compound; symmetry; system; theory; V/N [Å3/atom]; measured
B2S3; Cmcm; -; r2SCAN; 22.9; B2S3 (P21/c): volume 20.04 Å³/atom (diffraction)
ordered CdTe0.75Se0.25; I-42m; -; r²SCAN+rVV10; 32.9; -
Ni2Ga3; P-3m1; -; r2SCAN; 13.6; volume 13.89 Å³/atom (diffraction)
LiBa2Sr; P4mm; -; r2SCAN; 53.0; -
Ba16PrAg8Sc7O32; I4/mmm; -; r2SCAN; 18.4; -
Cu2ZnSiSe2S2; Pc; -; r2SCAN; 19.5; -
AcTiGe3; P6_3/mmc; -; r2SCAN; 21.5; -
Sr3Ga2O6; I4/mmm; -; r²SCAN+rVV10; 13.5; -
Sc2PdIn; Fm-3m; -; r2SCAN; 20.2; -
Ti8CN4; P-4m2; -; PBEsol; 11.4; -
TmFe4Si2; P4_2/mnm; non-spin-polarized; r2SCAN; 12.7; -
Cu2CdGeTeSe3; Cm; -; r2SCAN; 24.4; -
MoAs2O6; Aea2; -; r²SCAN+rVV10; 14.0; -
ordered In1.5Al0.5O3; R-3; -; r²SCAN+rVV10; 11.7; -
Sc4Ir7Ge6; Im-3m; -; r2SCAN; 15.9; -
YRh2; P6_3/mmc; -; r²SCAN+rVV10; 17.4; YRh2 (Fd-3m): volume 17.49 Å³/atom (diffraction)
Ra2IrO5; Pnma; -; r²SCAN+rVV10; 15.7; -
ScTi15O32; P-4m2; -; r²SCANh; 11.4; -
SbO(PO4); C2/c; -; r²SCAN+rVV10; 12.3; volume 12.35 Å³/atom (diffraction)
ZnGa2GeN4; I-42m; -; r2SCAN; 11.3; -
Sc7Pd2Te2; Imm2; -; r2SCAN; 22.5; -
CaW15Rh48; Fmm2; -; PBEsol; 13.9; -
LaGd3Ta12O36; Cm; -; r2SCAN; 12.7; -
ordered Sn0.9375Si0.0625S2; R-3m; -; r²SCANh; 23.2; -